- tetragonal Ge1 Li2 Pb1 S4 [I4̄, tetragonal]: HSE06 calculated E_gap 2.10 eV; vs measured: Ge1 Li2 Pb1 S4 (I-42m): band gap 2.41 eV
- orthorhombic MgSiN2 [Pna21]: PET-OMat-S+D3(BJ) (machine-learned potential) cell volume per atom 10.6 Å3/atom